First-principles data

1. Nb, at 6 GPa: PBE volume 17.8 Å³/atom; vs measured: Nb (Im-3m) at ambient pressure: volume 18.07 Å³/atom (diffraction)
2. ordered Mg0.5Zn0.5O (I4_1/amd): PBEsol volume 9.5 Å³/atom